First-principles data

- hexagonal Zr3Al3C5 (P63/mmc): PBEsol N(E) within ~0.4 eV of E_F 0.095 states/eV per atom
- beta-quartz SiO2, [11-20] axis strained uniaxially by -0.5%: PBEsol volume per atom 13.8 A^3/atom [observed: unstrained SiO2 (P6222): volume 13.23 Å³/atom (diffraction)]
- VMn3O8 (R-3m), +1.5% uniaxial strain along [11-20]: PBE+D3(BJ) average transverse strain -0.419 %
- monoclinic InP3O9 (Cc), -0.8% equibiaxial strain in (001): SevenNet-0 (machine-learned potential) energy relative to the unstrained structure 0.598 meV per atom, mean biaxial stress (tension positive) -0.864 GPa
- orthorhombic Zn3PSb (Pmm2), -1.2% equibiaxial strain in (001): LDA (remark: doubtful) energy relative to the unstrained structure 1.996 meV per atom
- rhombohedral ordered ZnSe0.5Te0.5 (R3m): PET-MAD-S 1.6+D3(BJ) (machine-learned potential) lowest Γ-point phonon frequency excluding acoustic modes (imaginary reported as negative) 51.63 cm^-1
- rhombohedral CaHf4O8 (R-3m): PBEsol N(E) within ~0.4 eV of E_F 0.296 states/eV per atom
- hexagonal CaHfNi10 (P6/mmm): vdW-DF2 net magnetization 0.12 Bohr magnetons per atom